First-principles data

HfZrSnSe6, two-dimensional crystal / optB88-vdW / ionization energy: 5.94 eV
CdCl2-type cobalt chloride, two-dimensional crystal, 1-layer / rVV10 / largest local magnetic moment (spin contribution): 2.508 μ_B
CoNiSi4 [P4/mmm], (1 0 1) surface plane, thickness t = 12.3 Å / PBE / vacuum work function: 4.90 eV
Ta3NbC4 [P4/mmm], neutral niobium vacancy, 32-atom supercell, referenced to the pure elements / PBE / energy of formation: 4.27 eV
cuprite cuprous oxide, (1 1 1) surface plane, thickness t = 4.9 Å / PBEsol / ionization energy: 5.25 eV [experiment: ionisation energy 5.78 eV ((111) face, 90 K, 6 eV laser photoemission)]
NaGa4 [I4/mmm], tungsten replacing sodium, site fraction 1/5 / PBEsol / electronic density of states near the Fermi level (within about 0.4 eV): 0.325 states/eV per atom
In3As2Sb [P3m1], neutral antisite indium on the antimony sublattice, 24-atom simulation cell / PBEsol / avg. 1NN radial relaxation around the defect (+ outward, − inward): -0.002 Å / largest host-atom relaxation distance: 0.092 Å
Sr2TiRuO6 [P4/mmm], neutral oxygen vacancy (next to 2 Ti), 30-atom supercell, referenced to the pure elements / PBE / energy of formation: 3.49 eV
rutile germanium dioxide, neutral germanium vacancy, 24-atom simulation cell / PBE (remark: doubtful: the moment doesn't fit the electron count, so bands are partly filled on this k-mesh) / total magnetic moment per cell: 3.887 μ_B / largest local magnetic moment (spin contribution): 0.590 μ_B
InAlN2 [R3m], (11-20) surface plane, thickness t = 10.0 Å / MACE-MPA-0 (machine-learned potential) / surface energy: 1.29 J/m2
SrIn2As2 [P63/mmc], (11-20) surface plane, thickness t = 4.3 Å / PBE / surface energy: 0.49 J/m2
W2Se3S, arsenic replacing sulfur in a sheet, x_As = 25% / LDA (remark: doubtful) / vacuum work function: 5.39 eV
A7 antimony, (11-20) surface plane, thickness t = 8.8 Å / PW91 / vacuum work function: 4.28 eV [experiment: Sb (R-3m): work function 4.7 eV]
YAlO3 [R-3c] / PBEsol / lattice parameter a: 5.261 Å / c: 12.61 Å / crystal density: 5.405 g/cc / average nearest-neighbor distance ⟨d_NN⟩: 1.957 Å / shortest interatomic contact: 1.889 Å [experiment: YAlO3 (orthorhombic, Pnma): density 5.35 g/cm³ (single crystal, undoped)]
hunchunite (Au2Pb), neutral gold vacancy, 24-site supercell, μ_Pb at the Pb-rich limit / PBEsol / energy of formation: 0.66 eV
cerium nickel borocarbide [I4/mmm], (1 0 0) surface plane, thickness t = 3.6 Å / r2SCAN (remark: doubtful: it includes the strain energy of another functional's geometry) / surface energy: 2.15 J/m2
zirconium trichloride [P63/mcm], hafnium replacing zirconium, site fraction 1/6 / PBE+D3(BJ) / energy of substitution: 0.25 eV
MgZn5O6 [P3m1], phosphorus replacing oxygen (site 2 of 6), site fraction 1/18 / LDA (remark: doubtful: it includes the strain energy of another functional's geometry) / energy of substitution: 5.61 eV
HfMoAs2 [Imm2] / PBEsol / electronic density of states near the Fermi level (within about 0.2 eV): 0.195 states/eV per atom / average Fermi velocity: 3.184 10⁵ m/s
Cs6Cl5Br [Cmmm], selenium replacing chlorine (site 2 of 3), x_Se = 10% / PBEsol / lattice parameter a: 8.226 Å / lattice parameter b: 24.71 Å / c: 4.109 Å / ⟨d⟩ from the doped site to its 8 NNs: 3.616 Å / atomic volume change ΔΩ/Ω_0: 1.317 %
WMoTe4 [Pmn21], two-dimensional crystal, 1-layer / LDA (remark: doubtful: it includes the strain energy of another functional's geometry) / formation enthalpy: -0.05 eV/atom
Pt3TeSe5 [P31m], silver replacing platinum, site fraction 1/9 / r2SCAN / electronic density of states near the Fermi level (within about 0.4 eV): 0.298 states/eV per atom
ScNbC2 [R-3m] / r2SCAN / V/N: 11.8 Å3/atom
MnCoNi2 [Pmmm], (1 1 0) surface plane, thickness t = 3.9 Å / LDA (remark: not the ground state) / vacuum work function: 5.25 eV